DFT results

Task: estimate the PBEsol result for TiO2-II (Pbcn) (-1.5% biaxial strain in the (001) plane, other dimensions held).
Answer: elastic strain energy 7.788 meV atom⁻¹ and mean biaxial stress (tension positive) -7.956 GPa

Q: What does SevenNet-0 (machine-learned potential) give for InGa5Sb6 (R3)?
A: The ΔHf is -0.13 eV/atom.

Task: estimate the PBE+D3(BJ) result for BeIBr (Ima2) (-3.6% biaxial strain in the (001) plane).
Answer: elastic strain energy 6.416 meV atom⁻¹ and mean biaxial stress (tension positive) -0.994 GPa

Q: What does LAK give for MgSn2O5 (Cmcm)?
A: The effective mass of electrons is 0.29 m0.

Q: What does revTPSS give for Fe3Co2Pd (P4/mmm)?
A: The V/N is 11.8 A^3/atom.

Task: estimate the PBEsol result for Zr2NC (R-3m) (on the lattice of Zr2NO).
Answer: mean nearest-neighbour (NN) spacing 2.276 Å and mean bond length between the C site and its 6 nearest neighbours 2.274 Å

Q: What does PBE give for Sr2Pd5Cd5 (P-6m2) (+2.4% biaxial (0001) strain at constant perpendicular cell length)?
A: The mean nearest-neighbour (NN) spacing is 2.912 Å, the shortest Pd nearest-neighbour distance is 2.778 Å and the maximum distance from Pd to its first-shell neighbors is 3.058 Å.

Task: estimate the PBEsol+D3(BJ) result for cinnabar (HgS) (P3_221) (-1.5% isotropic strain within the (10-10) plane) (remark: without LO-TO splitting).
Answer: maximum zone-center phonon frequency (no LO-TO splitting) 313 cm-1
When unstrained HgS (cinnabar, P3121) is measured, the highest zone-centre phonon is 347.6 cm⁻¹ (powder, Raman spectroscopy).

Q: What does r²SCAN give for CsVAs2Te7 (C2) (remark: doubtful: so small a gap may close between the k-points)?
A: The calculated energy band gap is 0.09 eV.

Task: estimate the PBEsol result for HfZr2TiO8 (I-4) (+3% isotropic strain within the (001) plane).
Answer: elastic strain energy 29.29 meV atom⁻¹ and mean biaxial stress (tension positive) 13.98 GPa

Task: estimate the PBE result for CoNi3Ge2Si2 (Pm) (-0.8% isotropic strain within the (010) plane).
Answer: a-axis length 5.323 Å, lattice parameter b 3.327 Å, c lattice constant 5.777 Å, D_calc 7.083 g/cm3, mean nearest-neighbour (NN) spacing 2.311 Å and shortest Si nearest-neighbour distance 2.266 Å

Q: What does SevenNet-l3i5 (machine-learned potential) give for NiSe (P6_3mc) (remark: doubtful: it includes the strain energy of another functional's geometry)?
A: The ΔHf is -0.31 eV/atom.
Measurements on NiSe (phase not stated) find a formation enthalpy of -74.9 kJ/mol (298 K).